DFT results

Task: estimate the DFT (PBEsol) result for Ti2HfCN2 (space group Imm2) (+1% uniaxial strain along [100]).
Answer: cell parameter a 3.111 Å, b-axis length 4.327 Å, lattice parameter c 9.222 Å, calculated density 8.407 g/cc, mean nearest-neighbour (NN) spacing 2.140 Å and shortest Ti–X distance (X in the first shell) 2.120 Å

Q: What does DFT (PBEsol) give for Fe2SnSi (space group P-6m2) (at 3 GPa)?
A: The cell parameter a is 5.078 Å, the lattice parameter c is 7.735 Å, the calculated density is 7.456 g/cc, the mean nearest-neighbour (NN) spacing is 2.398 Å, the shortest Fe–X distance (X in the first shell) is 2.332 Å and the maximum distance from Fe to its first-shell neighbors is 2.599 Å.

Q: What does DFT (PBE) give for Na2HCl (space group No. 166) ((10-10) biaxial strain, ε = -0.5%)?
A: The cell parameter a is 3.782 Å, the lattice parameter c is 18.41 Å, the calculated density is 1.809 g/cc, the mean nearest-neighbour (NN) spacing is 2.610 Å, the shortest Na–X distance (X in the first shell) is 2.557 Å and the maximum distance from Na to its first-shell neighbors is 2.772 Å.

Q: What does DFT (PBE) give for alpha-germanium telluride (space group No. 160) (P = 1 GPa)?
A: The cell parameter a is 4.195 Å, the lattice parameter c is 10.68 Å, the calculated density is 6.128 g/cc, the mean nearest-neighbour (NN) spacing is 2.841 Å, the shortest Ge–X distance (X in the first shell) is 2.841 Å and the maximum distance from Ge to its first-shell neighbors is 2.841 Å.
In the lab, GeTe (R3m) at ambient pressure shows a = 4.173, c = 10.691 Å (300 K, diffraction) and a density of 6.2 g/cm³ (approximate).

Task: estimate the DFT (PBEsol) result for WTiO5 (space group No. 31) ((001) biaxial strain, ε = +0.5%).
Answer: cell parameter a 3.810 Å, b-axis length 3.871 Å, lattice parameter c 12.51 Å, calculated density 5.610 g/cc, mean nearest-neighbour (NN) spacing 1.812 Å and shortest O–X distance (X in the first shell) 1.701 Å

Task: estimate the DFT (PBEsol) result for Fe3Mn3HfSiGe5 (space group No. 3).
Answer: cell parameter a 4.941 Å, b-axis length 7.959 Å, lattice parameter c 4.960 Å, calculated density 8.825 g/cc, mean nearest-neighbour (NN) spacing 2.475 Å and β angle of the conventional unit cell 119.5 degrees

Task: estimate the r2SCAN meta-GGA result for HfAl2BaO6 (space group No. 123) (P = 7.5 GPa).
Answer: cell parameter a 3.701 Å, lattice parameter c 7.358 Å, calculated density 7.673 g/cc, mean nearest-neighbour (NN) spacing 1.974 Å, shortest Ba–X distance (X in the first shell) 2.617 Å and maximum distance from Ba to its first-shell neighbors 2.813 Å

Q: What does DFT (PBE) give for delta′-dititanium nitride?
A: The cell parameter a is 4.148 Å, the lattice parameter c is 8.874 Å, the calculated density is 4.773 g/cc, the mean nearest-neighbour (NN) spacing is 2.052 Å, the shortest Ti–X distance (X in the first shell) is 2.052 Å and the maximum distance from Ti to its first-shell neighbors is 2.081 Å.
Measurements on Ti2N (I41/amd) find a = 4.149, c = 8.786 Å (δ). Measurements on Ti2N (P42/mnm) find a density of 4.91 g/cm³ (X-ray density).

Task: estimate the r2SCAN meta-GGA result for LaThRu6B4 (space group P6/mmm).
Answer: cell parameter a 5.539 Å, lattice parameter c 6.109 Å, calculated density 10.44 g/cc, mean nearest-neighbour (NN) spacing 2.350 Å, shortest Ru–X distance (X in the first shell) 2.208 Å and maximum distance from Ru to its first-shell neighbors 2.214 Å

Q: What does PBE+U give for Pb2MnV6O18 (space group R3)?
A: The cell parameter a is 9.988 Å and the lattice parameter c is 12.49 Å.

Q: What does r2SCAN meta-GGA give for WNbAs2P2 (space group No. 8) (-1.5% strain applied along the [001] axis)?
A: The cell parameter a is 8.930 Å, the b-axis length is 3.347 Å, the lattice parameter c is 7.505 Å, the calculated density is 8.180 g/cc, the mean nearest-neighbour (NN) spacing is 2.525 Å and the shortest Nb–X distance (X in the first shell) is 2.610 Å.

Task: estimate the DFT (PBEsol) result for IrRuNa4O6 (space group No. 5) (+1% strain applied along the [100] axis).
Answer: cell parameter a 5.480 Å, b-axis length 9.361 Å, lattice parameter c 5.566 Å, calculated density 5.933 g/cc, mean nearest-neighbour (NN) spacing 2.104 Å and shortest Ir–X distance (X in the first shell) 2.048 Å